Computed values

DFT-PBEsol predicts that Na3Li5S4 in Pm has a volume of 17.6 Å³ per atom. DFT-PBEsol predicts that MgCdHgSe3 in P3m1 has a volume of 27.8 Å³ per atom. WC gives YCu₄Ag in F-43m, #216 a volume of 14.6 Å³ per atom. PET-OMAD-S (machine-learned potential) gives CSi₃ in P-4m2, #115 a volume of 14.6 Å³ per atom. DFT-HSE06 gives TaNbPt₄Al₆ in I4/mmm, #139 a volume of 15.2 Å³ per atom. PET-OMAD-S (machine-learned potential) predicts that ZrSnO₄ in Cmmm, #65 (at 4 GPa) has a volume of 12.2 Å³ per atom. r2SCAN+rVV10 gives MnPd₃ in R-3m, #166 a volume of 14.6 Å³ per atom. As measured, MnPd3 (I4/mmm) has a volume of 14.83 Å³/atom (diffraction). vdW-DF2 gives Sn₂SiGe₅ in Cm, #8 (+3% biaxial strain in the (001) plane) a volume of 30.1 Å³ per atom. DFT-HSE06 predicts that antiperovskite Ca3SnO in Pm-3m (+0.75% biaxial strain in the (110) plane) has a volume of 22.8 Å³ per atom. As measured, unstrained Ca3SnO (Pm-3m) has a volume of 22.59 Å³/atom (diffraction). r2SCAN+rVV10 gives 2H-niobium diselenide (+1.5% biaxial strain in the (0001) plane) a volume of 23.2 Å³ per atom. When unstrained NbSe2 (P63/mmc) is measured, the volume is 21.44 Å³/atom (diffraction). DFT-r2SCAN predicts that TiSi₄C₅ in I-4, #82 has a volume of 10.9 Å³ per atom. PET-OMat-S (machine-learned potential) gives Ti₄Co₇Ni in P2/m, #10 a volume of 12.3 Å³ per atom. TM predicts that BaNbNO2 in P4mm has a volume of 14.4 Å³ per atom. DFT-r2SCAN predicts that strontium nitride in R-3c, #167 has a volume of 22.5 Å³ per atom. DFT-HSE06 predicts that stannite copper cadmium germanium sulfide has a volume of 20.1 Å³ per atom. As measured, Cu2CdGeS4 (Pmn21) has a volume of 19.85 Å³/atom (diffraction). DFT-PBEsol gives magnesium hafnate in R-3, #148 a volume of 11.4 Å³ per atom. AM05 gives NaRhF6 in R-3 a volume of 14.8 Å³ per atom. Stillinger-Weber (force field) gives CdZn₂S₂Se in C222, #21 (+1.5% biaxial strain in the (001) plane) (remark: doubtful: it relaxed to a cell whose proportions differ from the given one's by over 8%) a volume of 21.6 Å³ per atom. DFT-r2SCAN gives TaCu2Zn3 in P4/mmm a volume of 13.5 Å³ per atom. DFT-PBEsol gives Zr₂GaC in R-3m, #166 a volume of 16.5 Å³ per atom. PET-OMat-S (machine-learned potential) predicts that LaScCS in R3m, #160 has a volume of 19.2 Å³ per atom. DFT-PBEsol gives PdPtAgGa in I4/mmm, #139 a volume of 15.0 Å³ per atom. optB88-vdW predicts that gamma-TiAl in P4/mmm has a volume of 16.1 Å³ per atom. DFT-r2SCAN predicts that MnPt₃Ga₂ in P-3m1, #164 (remark: not the ground state) has a volume of 15.0 Å³ per atom. r2SCAN+D3(BJ)-ATM gives Mg4Ta2O9 in P63/m a volume of 11.0 Å³ per atom. In the lab, Mg4Ta2O9 (P-3c1) shows a volume of 10.82 Å³/atom (diffraction). DFT-HSE06 predicts that BaLuO₆I in P312, #149 has a volume of 16.6 Å³ per atom. DFT-HSE06 predicts that KLaTl₂I₆ in R3, #146 has a volume of 50.5 Å³ per atom. vdW-DF2 predicts that Hf₃NbRh₂ in P4/mmm, #123 has a volume of 19.4 Å³ per atom. DFT-r2SCAN predicts that Au₃NbTe₄ in P-43m, #215 (-1% biaxial strain in the (110) plane) has a volume of 30.5 Å³ per atom. DFT-r2SCAN gives Ta₅Fe in P4/mmm, #123 (-2.4% biaxial strain in the (100) plane) a volume of 16.5 Å³ per atom. DFT-PBEsol predicts that AlB₃N₄ in P-4m2, #115 (at 12 GPa) has a volume of 6.7 Å³ per atom. SCAN+rVV10 predicts that KTlS in P3m1, #156 has a volume of 30.8 Å³ per atom.